First-principles data

1. Tl₂MgSiTe₄ in I-42m, tetragonal: r2SCAN meta-GGA magnetic moment per atom 0.00 μB per atom
2. langasite-type Ga$_5$La$_3$O$_{14}$Zr (02$\bar{2}$1): r2SCAN meta-GGA surface energy 1.22 J/m2
3. trigonal K$_3$O$_8$V$_3$ in #164: r²SCAN+rVV10 net magnetization μ₀M with unconstrained spin directions 0.00 T
4. hexagonal AlB$_6$V$_2$ in #191: r²SCAN, with faces that a learned potential relaxed and DFT didn't energy of formation of a 5 nm nanocrystal based on surface slabs optimised with an ML potential instead of DFT -0.351 eV/atom
5. orthorhombic CsS$_3$ScZn in #63: HSE06 hybrid DFT calculated band-gap energy 3.18 eV
6. triclinic CuNi$_7$O$_{48}$Ta$_{16}$ in #2: HSE06 hybrid DFT calculated density 8.43 g/cm³, E$_{compound}$ − E$_{competing}$ phases 3 meV atom⁻¹
7. orthorhombic CdN$_{16}$Nb$_{15}$ in #42: r2SCAN meta-GGA shear modulus 189 GPa, elastic modulus (E) 474 GPa
8. tetragonal CoIn$_5$Y in #123: r2SCAN meta-GGA shear modulus 41 GPa, elastic modulus (E) 104 GPa
9. TbSeI in Pmmn: rev-vdW-DF2 (remark: 4f moments left out) magnetic moment per atom 0.00 μB per atom
10. triclinic As$_4$Co$_3$Mg$_3$O$_{16}$ in #2: r²SCAN+U calculated band-gap energy 3.14 eV
11. Ag8Mg16Al7SbTe32 in I-42m: a learned potential, harmonic, on a structure that the potential relaxed and DFT didn't lowest zone-center optical phonon frequency (MLIP, imaginary shown as negative) 22 cm^-1, MLIP highest zone-center phonon frequency without the non-analytical correction 333 cm^-1, lowest phonon frequency at cell-doubling wavevectors from a machine-learning potential (negative if imaginary) 12 cm^-1, largest imaginary phonon frequency from a machine-learning potential (given as negative, 0 if none) 0 cm^-1, maximum phonon frequency (machine-learning potential) 335 cm^-1, MLIP-predicted mean phonon wavenumber 151 cm^-1
12. ilmenite-type GeMgO$_3$: G0W0 with the Bethe-Salpeter equation (from r²SCAN) lowest zero-momentum exciton energy E$_X$ (G0W0/BSE) 6.74 eV, calculated excitonic binding energy entering the optical bandgap 0.40 eV
13. tetragonal Nb$_2$Os in #136: r2SCAN meta-GGA mean atomic volume 16.7 Å3/atom
14. rhombohedral Al$_3$HNa$_4$O$_{13}$Si$_3$ in #161: r²SCAN+rVV10 mean atomic volume 13.7 Å3/atom
15. tetragonal Nb$_3$Te$_2$ in #139: r2SCAN meta-GGA calculated density 7.60 g/cm³, E$_{compound}$ − E$_{competing}$ phases 2 meV atom⁻¹, energy of cohesion 5.18 eV/atom, DOS(E$_F$) 0.50 per eV per atom
16. orthorhombic SSe$_2$Tl$_2$ in #36: r²SCAN+rVV10 calculated density 7.03 g/cm³, energy of cohesion 2.88 eV/atom
17. cubic MoZn$_7$ in #225: DFT (PBEsol) mean atomic volume 14.1 Å3/atom
18. rhombohedral CCaN$_2$ in #166: evGW0 from r²SCAN minimum direct band gap (evGW0) 6.93 eV
19. triclinic Zn(IO$_3$)$_2$·2H$_2$O in #2: r²SCAN+rVV10 mean atomic volume 11.2 Å3/atom
20. Mg2Si in Fm-3m: HSE06 hybrid DFT calculated minimum direct energy gap 2.60 eV; vs measured: smallest direct gap = 2.17 eV (roughly, at 77 K, by reflectivity)
21. rhombohedral N$_4$TaZr$_3$ in #166: r2SCAN meta-GGA E$_{form}$ -1.71 eV/atom
22. BaSrGdNbO6 in P21: r²SCAN+rVV10 calculated density 6.44 g/cm³, E$_{compound}$ − E$_{competing}$ phases 10 meV atom⁻¹, energy of cohesion 6.63 eV/atom
23. Mg2GeO4 in Fd-3m: r²SCAN+U magnetic moment per atom 0.00 μB per atom
24. tetragonal CdMgP$_4$Sn$_2$ in #82: the study of doping limits (r²SCAN, against HSE06's band edges) E$_C$ − E$_F$ at the n-type doping limit -0.05 eV, p-type doping limit relative to the valence band maximum 0.50 eV